When AsPSc$_2$ (P4/mmm, #123) is calculated with DFT (LDA), the volume is 18.5 Å³ per atom. We ran DFT (PBEsol) on m-O$_2$Zr (remark: without LO-TO splitting) and found that its highest zone-center phonon is 738 cm⁻¹. Experimentally, it has a highest zone-centre phonon of 753 cm⁻¹ (monoclinic, powder, Raman spectroscopy). When HgNa$_2$O$_2$ (I4/mmm, #139) (under biaxial strain of -4.5% in the (001) plane) is calculated with DFT (PBEsol), the electron effective mass is 0.57 electron masses. We ran DFT (r2SCAN) on α-ThSi2-type LaSi$_2$ (I4$_1$/amd, #141) and found that its density of states within about 0.2 eV of the Fermi level is 0.430 states/eV per atom, its Drude plasma energy (mean over directions) is 4.969 eV, its Drude plasma energy (in the basal plane) is 5.037 eV, its Drude plasma energy (along c) is 4.830 eV, its resistivity times mean free path, ρλ (mean over directions) is 14.31 10⁻¹⁶ Ω m² and its resistivity times mean free path, ρλ (in the basal plane) is 14.14 10⁻¹⁶ Ω m². When VMoC (I-4m2) is calculated with DFT (PBEsol), the bulk modulus is 231 GPa. When ZnTe (P63/mmc) is calculated with DFT (PBEsol), the calculated band gap is 0.00 eV. Experimentally, ZnTe (phase not stated) has a band gap of 2.26 eV (300 K, direct; zincblende and wurtzite not distinguished). We ran GW (G0W0@PBE) on 3C-SiC (F-43m) (-2% uniaxial strain along [110]) and found that its calculated smallest direct gap is 5.421 eV. When unstrained SiC (cubic, F-43m) is measured, the smallest direct gap is 6.0 eV (300 K). When Al$_2$RhTa (P4/mmm, #123) is calculated with MACE-MPA-0 (machine-learned potential), the elastic constant C44 is 106.7 GPa, the Poisson's ratio (Hill average) is 0.353, the longitudinal speed of sound in a polycrystal is 5.343 km/s, the transverse speed of sound in a polycrystal is 2.547 km/s and the elastic Debye temperature is 344.5 K. We ran GW (G0W0@PBE) on antifluorite Li2Se (Fm-3m) (+1.6% uniaxial strain along [001], other dimensions held) and found that its calculated smallest direct gap is 5.013 eV. When Rb2SiF6 (Fm-3m) is calculated with HSE06@PBE, the calculated smallest direct gap is 9.588 eV. We ran DFT (PBE) on ZnHgS2 (P-4m2) and found that its volume is 23.3 Å³ per atom. We ran DFT (PBEsol) on L12 AgPt$_3$ (Pm-3m, #221) and found that its bulk modulus is 241 GPa.